DFT results

TiS3 (Cmcm), biaxially strained by +0.75% in the (010) plane
functional: GFN1-xTB (tight binding)
remark: doubtful: it relaxed to a cell whose proportions differ from the given one's by over 8%; without LO-TO splitting
highest Γ-point phonon frequency: 494 cm-1
expt.: unstrained TiS3 (monoclinic, P21/m): highest zone-centre phonon 556 cm⁻¹ (300 K, Raman spectroscopy)

TiNb5 (C2/m)
functional: HSE
remark: without LO-TO splitting
highest Γ-point phonon frequency: 206 cm-1

Mo4NbZr (P-3m1)
functional: HSE
remark: without LO-TO splitting
highest Γ-point phonon frequency: 272 cm-1

ordered Ge0.625Si0.375 (Pm), +3.6% biaxial (001) strain at constant perpendicular cell length
functional: GGA-PBEsol
remark: without LO-TO splitting
highest Γ-point phonon frequency: 372 cm-1

L12 Ni3Pt (Pm-3m), biaxially strained by -2% in the (110) plane
functional: MEAM (force field)
remark: without LO-TO splitting
highest Γ-point phonon frequency: 294 cm-1

CS2 (R-3c), at 2 GPa
functional: HSE06+D3(BJ)
remark: without LO-TO splitting
highest Γ-point phonon frequency: 1606 cm-1
expt.: CS2 (Cmce) at ambient pressure: highest zone-centre phonon 1530 cm⁻¹ (ATR infrared)

GaTi4GeN2 (P-6m2)
functional: GGA-PBEsol
remark: without LO-TO splitting
highest Γ-point phonon frequency: 611 cm-1

SnCa2O4 (Pbam), +3% biaxial (001) strain at constant perpendicular cell length
functional: HISS
remark: without LO-TO splitting
highest Γ-point phonon frequency: 630 cm-1